{"compound": "MgPb3Sn2Se6", "space_group": "P3m1", "system": "+1% uniaxial strain along [11-20]", "method": "PBEsol", "theoretical band gap [eV]": 0.00}
{"compound": "TiIr3SiGe", "space_group": "P-6m2", "method": "SCAN", "theoretical band gap [eV]": 0.00}
{"compound": "TiSnPtS6", "space_group": "P3m1", "system": "with the lattice vectors of NbSnPtS6", "method": "HSE06", "theoretical band gap [eV]": 1.05}
{"compound": "Pb6Se5Te", "space_group": "P-3m1", "method": "MS2", "theoretical band gap [eV]": 0.42}
{"compound": "AgCd2AlS4", "space_group": "Aem2", "method": "HSE06", "theoretical band gap [eV]": 2.05}
{"compound": "Ag3P11", "space_group": "Cm", "system": "+2% (100) biaxial strain, out-of-plane dimension fixed", "method": "r2SCANh", "theoretical band gap [eV]": 1.58}
{"compound": "BaPb2Ag3O6", "space_group": "C2/m", "method": "PBEsol", "theoretical band gap [eV]": 0.00}
{"compound": "Li2HfF6", "space_group": "P-31m", "system": "external pressure of 3 GPa", "method": "QSGW", "remark": "doubtful: the step to a band edge, which was taken from another method's bands, may not hold here", "theoretical band gap [eV]": 13.92}
{"compound": "Hf3ScSb2", "space_group": "P-4m2", "method": "rSCAN", "theoretical band gap [eV]": 0.00}
{"compound": "Ca2HfO4", "space_group": "I4/mmm", "method": "TASK", "theoretical band gap [eV]": 4.94}
{"compound": "InAl6P7", "space_group": "R3m", "system": "+2% [11-20] uniaxial strain", "method": "TASK", "theoretical band gap [eV]": 1.74}
{"compound": "Ca2PbCl6", "space_group": "P-31m", "method": "DD-r2SCANH", "theoretical band gap [eV]": 6.44}
{"compound": "FeGa", "space_group": "Pm-3m", "system": "with the lattice vectors of AgGa", "method": "r2SCAN+SOC", "theoretical band gap [eV]": 0.00}
{"compound": "YCoIn5", "space_group": "P4/mmm", "system": "+2.4% [001] uniaxial strain", "method": "HSE06", "theoretical band gap [eV]": 0.00}
{"compound": "Mo4CrW5Co2", "space_group": "C2/m", "method": "HSE06", "theoretical band gap [eV]": 0.00}
{"compound": "Li2AgSb", "space_group": "Amm2", "method": "MS-PBEl", "theoretical band gap [eV]": 0.00}
{"compound": "inverse Heusler Ti2FeGa", "space_group": "F-43m", "system": "+2.4% uniaxial strain along [111], other dimensions held", "method": "TM", "theoretical band gap [eV]": 0.00}
{"compound": "C5H5NO3", "space_group": "Pnma", "system": "at 1 GPa", "method": "r2SCAN+D3(BJ)", "theoretical band gap [eV]": 4.06}
{"compound": "La2Cu2AlInGa4", "space_group": "Pmm2", "system": "with the lattice vectors of La2Au2AlInGa4", "method": "HSE06", "theoretical band gap [eV]": 0.00}
{"compound": "PbHg4S3Se2", "space_group": "I4mm", "method": "HSEsol", "theoretical band gap [eV]": 0.00}
{"compound": "SiHBr3", "space_group": "P6_3", "system": "external pressure of 2 GPa", "method": "r2SCANh", "theoretical band gap [eV]": 5.75}
{"compound": "VRhPd6", "space_group": "P4/mmm", "method": "HSE12", "theoretical band gap [eV]": 0.00}
{"compound": "stibnite Sb2S3", "space_group": "Pnma", "system": "(100) biaxial strain, ε = -1.5%", "method": "mBEEF", "theoretical band gap [eV]": 1.54, "experiment": "unstrained Sb2S3 (Pnma): band gap 1.7 eV (0 K)"}
{"compound": "SrRu2O6", "space_group": "P6_3/mcm", "method": "PBEsol+DMFT", "theoretical band gap [eV]": 0.00, "experiment": "SrRu2O6 (P-31m): band gap 0.4 eV (single crystal, 10 K, Ru L3 RIXS)"}
{"compound": "Bi2SiN2O2", "space_group": "P-3m1", "method": "GW (G₀W₀@r2SCAN)", "theoretical band gap [eV]": 1.90}
{"compound": "SrCaZnS3", "space_group": "Cmcm", "system": "with the lattice vectors of BaCaZnS3", "method": "HSE12s", "theoretical band gap [eV]": 3.43}
{"compound": "LaNi4Ag", "space_group": "F-43m", "method": "PBEsol", "theoretical band gap [eV]": 0.00}
{"compound": "Mg2Pt2ZnIn", "space_group": "P-4m2", "system": "at 2 GPa", "method": "PBEsol", "theoretical band gap [eV]": 0.00}
{"compound": "Sr2UCu2S5", "space_group": "C2/m", "system": "+1% [001] uniaxial strain", "method": "HSE06", "theoretical band gap [eV]": 1.50}
{"compound": "NbWMn2", "space_group": "P4/mmm", "system": "ordered P4/mmm structure with 67% unlike-atom pairs", "method": "HSE06", "theoretical band gap [eV]": 0.00}
{"compound": "AuSn4InSb4", "space_group": "P2", "system": "external pressure of 3 GPa", "method": "MGGAC", "theoretical band gap [eV]": 0.00}
{"compound": "AgSeO3", "space_group": "P2_1/m", "method": "GW (G₀W₀@PBEsol)", "theoretical band gap [eV]": 1.63}